Simulation summary

In the lab, Al2Se3 (Cc) shows a volume of 24.63 Å³/atom (diffraction). According to PBEsol+D3(BJ), Al₂Se₃ (aluminum selenide) (Cc) has a volume of 23 Å³/atom. According to HISS, Mo₃WO₁₂ (Pm) has a highest zone-centre vibration of the computed cell of 1102 cm⁻¹. According to PBEsol, chalcopyrite silver thiogallate (uniaxial strain ∥ [001]: +1.5%) has an energy relative to the unstrained cell of 0.544 meV/atom and a uniaxial stress, positive in tension of 0.565 GPa. According to HSE06, TiZn₂Ga (P4/mmm) (remark: without LO-TO splitting) has a highest zone-center phonon of 278 cm-1. At the PBEsol level, InGa₃AlAs₂Sb₃ (Cm) (P = 1.5 GPa) shows a lowest optical phonon at the zone centre (negative if imaginary) of 34.31 cm⁻¹. At the HSE06 level, BaBeSnO₄ (Cm) shows a calculated band gap of 4.5 eV. Experimentally, unstrained Li2O (Fm-3m) has a band gap of 8.0 eV. According to r²SCAN, Li2O (Pnma) (-1% uniaxial strain along [010]) has a calculated band gap of 6.7 eV. At the r²SCAN level, LiSbTe₂ (R-3m) shows a hole mass (harmonic mean over directions) of 0.515 m_e. According to vdW-DF3-opt2, Sc₃AlO (Pm-3m) has a density of states within about 0.2 eV of the Fermi level of 0.652 states/eV per atom. At the HSE06 level, Hf₂NbV₅S₁₂ (P1) ((001) in-plane biaxial strain of +3.6%) shows a calculated smallest direct gap of 1.430 eV, an energy relative to the unstrained cell of 16.82 meV/atom and a mean in-plane stress, positive in tension of 3.414 GPa. At the PBEsol level, TiNbCoSi₂ (I-4m2) (P = 2.5 GPa) (remark: without LO-TO splitting) shows a highest zone-center phonon of 566 cm-1. At the PBEsol level, LaCoZn (P-6m2) (remark: without LO-TO splitting) shows a highest zone-center phonon of 223 cm-1. At the r²SCAN level, Ga₃BP₃Sb (Amm2) shows a volume of 20 Å³/atom. According to LDA, YTlGeCl₆ (P312) has a volume of 28 Å³/atom. According to PET-OMat-S (machine-learned potential), TaV₂W₃C₃ (P3m1) has a lowest optical phonon at the zone centre (negative if imaginary) of 48.50 cm⁻¹. At the LDA level, PdZn₅ (P-62m) shows a density of states within about 0.2 eV of the Fermi level of 0.248 states/eV per atom. According to r²SCAN, Rh₂CuGe (Fm-3m) has an electron-phonon coupling constant λ of 0.134 and an electrons' mean free path at 300 K of 26.29 nm. At the PBEsol level, Sc₆CuAuIn₄ (I4/mmm) shows a bulk modulus of 83 GPa. At the PET-OMat-S+D3(BJ) (machine-learned potential) level, AgCuAl2Se4 (I-42m) shows a formation energy of -0.5 eV/atom. According to PBEsol, SrMgTiPt2 (I-4m2) has a formation energy of -0.7 eV/atom. At the SevenNet-0 (machine-learned potential) level, CuAu2BiIn (P3m1) shows an elastic constant C11 of 69.99 GPa, an elastic constant C12 of 94.56 GPa, an elastic constant C13 of 63.58 GPa, an elastic constant C33 of 65.65 GPa and an elastic constant C44 of -11.44 GPa. At the HSE06 level, LaRh2Zn3 (P6/mmm) shows a volume of 18 Å³/atom. At the vdW-DF3-opt2 level, LiCo₂P₂ (I4/mmm) (at the lattice parameters of MgCo₂P₂) shows a density of states within about 0.2 eV of the Fermi level of 0.605 states/eV per atom. Measurements on ZnO (P63mc) find a volume of 11.90 Å³/atom (293 K, diffraction). At the PET-OMat-S+D3(BJ) (machine-learned potential) level, ZnO (zinc oxide) (P3m1) shows a volume of 12 Å³/atom. At the PET-OMAD-S (machine-learned potential) level, TaMoCuPt (Pmmm) shows a bulk modulus of 228 GPa. In experiments on MoP (P-6m2), the band gap is 0 eV (a metal, no gap). At the PBEsol level, MoP (molybdenum phosphide) (Cmcm) shows a calculated band gap of 0.0 eV. At the MS0 level, WNb (Fd-3m) (at the lattice parameters of TaNb) shows a calculated band gap of 0.0 eV. According to PBEsol, NaAgS (F-43m) has a bulk modulus of 50 GPa. According to HSE06, Rb₂KIrBr₆ (Fm-3m) has a density of 4.182 g/cm³, a mean distance to the nearest neighbour of 2.844 Å, a lattice constant a of 11.19 Å and a mean distance from Rb to its 12 nearest neighbours of 3.968 Å. At the HSE06 level, CdPbSb₂ (I-42d) (remark: doubtful: it includes the strain energy of another functional's geometry) shows a formation energy of 0.0 eV/atom. At the r²SCAN level, Ir₂CuAl₄ (R-3m) (under +0.75% shear between [1-100] and [11-20]) (remark: without LO-TO splitting) shows a highest zone-center phonon of 368 cm-1. At the rVV10 level, CuC₂N₂S₂ (P-1) (remark: not the ground state) shows a lowest optical phonon at the zone centre (negative if imaginary) of 62.13 cm⁻¹.